Simulation summary

ordered WSe1.5Te0.5, atomically thin sheet
functional: RPBE
remark: doubtful
EA: 3.2 eV

4H-ZnS, strained +3% in shear between [11-20] and [1-100]
functional: Stillinger-Weber (force field)
strain energy: 1.278 meV per atom
shearing stress (τ): 0.744 GPa

ordered Hf0.25Zr0.75Se2 (P-4m2)
functional: WC
calculated bandgap: 0.3 eV

Nb2V2PtO9 (Cmc2_1)
functional: PBE+U
ΔHf: -2.3 eV atom⁻¹

La-123 (Cu3LaBa2O7), uniaxial [001] strain of +2%
functional: DFT (PBEsol)
first-shell La bond distance (max.): 2.502 Å

AlCu (P-6m2), +2% uniaxial strain along [1-100], other dimensions held
functional: EAM (force field)
remark: without LO-TO splitting
top zone-centre optical mode: 302 cm⁻¹

Al2InSb3 (P3m1), uniaxial [0001] strain of +1%, laterally clamped
functional: PBE+D3
strain energy: 0.936 meV per atom
σ (uniaxial, tension positive): 0.938 GPa

PtRu3 (Pm-3m), using the Fe3Pt cell parameters
functional: PET-OMat-S (machine-learned potential)
VRH shear modulus G: 243.4 GPa
Hill Young's modulus EH: 616.8 GPa
elastic stiffness coefficient c11: 672.4 GPa
elastic stiffness coefficient c12: 326.0 GPa
elastic stiffness coefficient c44: 305.7 GPa
Poisson's ratio from the Hill-averaged bulk and shear moduli: 0.267

zinc-blende SnC (F-43m)
functional: PET-MAD-S 1.6 (machine-learned potential)
remark: doubtful: it includes the strain energy of another functional's geometry
energy difference ΔE with respect to the Imm2 phase: -299.1 meV per atom

cubic TiO2 (Fm-3m)
functional: hybrid DFT (HSE06)
calculated bandgap: 2.5 eV
expt.: TiO2 (phase not stated): band gap = 3.0 eV (298 K)

ordered Bi2Se0.5S2.5, atomically thin sheet
functional: rev-vdW-DF2
remark: doubtful
EA: 5.5 eV

Ta2ZrN3 (P-62m)
functional: PET-OMAD-S (machine-learned potential)
bulk elastic modulus: 272 GPa

rock-salt TaC (Fm-3m)
functional: DFT (PBE)
electronic density of states near the Fermi level (within about 0.2 eV): 0.319 states/eV per atom
average band velocity magnitude at EF: 9.505 10⁵ m/s

GaAl4P5 (Cm), +1% biaxial strain in the (001) plane
functional: PBE0@PBE
calculated bandgap: 2.8 eV

NiSbS3, atomically thin sheet
functional: DFT (PBE)
ionisation energy: 4.9 eV

Sn2PbSrO6 (Amm2)
functional: LAK
remark: doubtful
harmonic mean of the directional hole effective masses: 1.450 m₀

ZnMnPBr (R3m)
functional: rev-vdW-DF2
remark: doubtful
electronic density of states near the Fermi level (within about 0.2 eV): 0.185 states/eV per atom
electron spin polarization in an energy window around EF: -26.46 %

In2RhLi (Fm-3m)
functional: vdW-DF
elastic stiffness coefficient c44: 49.43 GPa
Poisson's ratio from the Hill-averaged bulk and shear moduli: 0.327
longitudinal wave speed cL in a polycrystal: 3.793 km/s
polycrystalline transverse sound velocity: 1.925 km/s
Debye temperature (elastic): 243.0 K

BiGa (P4/mmm)
functional: DFT (PBEsol)
ΔHf: 0.1 eV atom⁻¹

gaspéite (NiCO3), under biaxial strain of +0.5% in the (0001) plane
functional: DFT (PBEsol)
total magnetic moment per atom: 0.0 μ_B/atom

Al2O3 (R3m), uniaxial [0001] strain of -1.2%
functional: PET-MAD-S 1.6+D3(BJ) (machine-learned potential)
strain energy: 1.587 meV per atom
σ (uniaxial, tension positive): -4.820 GPa

VMoN2 (P4/mmm)
functional: SevenNet-0 (machine-learned potential)
ΔHf: -0.6 eV atom⁻¹

hexagonal Y2O3 (P-3m1), under biaxial strain of +1% in the (10-10) plane
functional: CHGNet 0.3.0 (machine-learned potential)
volume: 14 Å³ per atom
expt.: unstrained Y2O3 (Ia-3): volume = 14.87 Å³/atom (diffraction)

HfO2 (P42/nmc)
functional: PW91
remark: doubtful: it includes the strain energy of another functional's geometry
ΔE vs. fluorite phase: -25.39 meV per atom